Simulation summary

## rock-salt ZrN (Fm-3m), -1.6% biaxial strain in the (110) plane
GGA-PBEsol results
DOS within ~0.2 eV of EF: 0.316 states/eV per atom
mean magnitude of the group velocity on the Fermi surface: 10.38 10⁵ m/s
isotropically averaged Drude plasma energy: 8.965 eV
direction-averaged ρλ: 6.619 10⁻¹⁶ Ω m²
strain energy: 9.416 meV atom⁻¹
average in-plane stress (σxx + σyy)/2 (tensile > 0): -8.556 GPa
measured: ZrN (Fm-3m): plasma energy 7.66 eV (film, 295 K, Drude-Lorentz fit to published optical spectra)

## tetragonal CoNi2 (#139), +1% biaxial strain in the (001) plane
GGA-PBEsol results
volume: 10.5 Å^3/atom

## tetragonal CaCuGeSi2 (#107)
PET-OMat-S (machine-learned potential) results
minimum optical phonon frequency ω_min at the Γ point (imaginary modes negative): 95.40 cm-1

## cubic ZrIrSb (#216)
GGA-PBEsol results
remark: without LO-TO splitting
maximum zone-center phonon frequency (no LO-TO splitting): 203 cm-1